Simulation summary

Within WC, SnPbCa₂O₆ (Pmm2, No. 25) (remark: doubtful: it includes the strain energy of another functional's geometry) is found to have a ΔHf of -1.90 eV per atom.

vacancy-ordered double perovskite PtK₂Br₆ was studied in HSE06@PBE, where its calculated min. direct gap equals 2.180 eV.

GaInPAs (Pmn2₁, No. 31) (+2% (001) biaxial strain) was studied in PET-MAD-S 1.6+D3(BJ) (machine-learned potential), where its cell volume per atom equals 24.3 Å3/atom.

NbSnSr₂O₆ (P4/mmm, No. 123) was studied in WC (remark: doubtful: it includes the strain energy of another functional's geometry), where its ΔHf equals -2.54 eV per atom.

Within PBE, HfVO4 (R-3m) is found to have a near-Fermi-level density of states (DOS, window half-width ≈ 0.2 eV) of 0.484 states/eV per atom, a degree of spin polarisation around EF of 100 % and a highest spin moment of any atom of 1.079 μB.

Zn₂SbAsO₇ (C2/m, No. 12) (constrained to the Zn₂VAsO₇ lattice) was studied in PBEsol, where its reciprocal of the direction-averaged inverse hole effective mass equals 1.886 m_0.

Within PBEsol, Pb2CGe (R3m) is found to have a near-Fermi-level density of states (DOS, window half-width ≈ 0.2 eV) of 0.222 states/eV per atom.

Within SevenNet-l3i5 (machine-learned potential), Zr₂Rb₂O₅ (P4/mmm, No. 123) is found to have a cell volume per atom of 17.3 Å3/atom.

A two-dimensional (2D) nanosheet of HfSe₂ was studied in revPBE, where its electron affinity χ equals 4.83 eV.

ordered Hf₀.₂₅Zr₀.₇₅ (P6₃/mmc, No. 194) (+1.6% (0001) biaxial strain) was studied in PBEsol (remark: doubtful), where its energy relative to the unstrained structure equals 6.276 meV atom⁻¹.

Within PBE+D3, AlB3N4 (Imm2) (at 2 GPa) is found to have a calculated bandgap energy of 2.95 eV.

Within rigid-ion Morse (force field), ordered Ge₀.₂₅Si₀.₇₅O₂ (C2/m, No. 12) (biaxially strained by +1% in the (100) plane, cell otherwise fixed) is found to have an energy relative to the unstrained structure of 3.934 meV atom⁻¹ and an average of the two in-plane principal stresses (tension taken as positive) of 7.190 GPa.

SnGePb4 (P3m1) was studied in r²SCAN, where its cell volume per atom equals 37.5 Å3/atom.

21R-SiC (R3m, No. 160) was studied in PBE, where its cell volume per atom equals 10.7 Å3/atom. In experiments on SiC (P3m1), the volume is 10.34 Å³/atom (diffraction).

Within r²SCAN, rock-salt BaS is found to have a reciprocal of the direction-averaged inverse hole effective mass of 0.600 m_0.

TiTa2IrCo8 (Cm) (-2% biaxial strain in the (001) plane) was studied in PBE, where its near-Fermi-level density of states (DOS, window half-width ≈ 0.4 eV) equals 1.084 states/eV per atom, its energy relative to the unstrained structure equals 17.91 meV atom⁻¹ and its average of the two in-plane principal stresses (tension taken as positive) equals -12.06 GPa.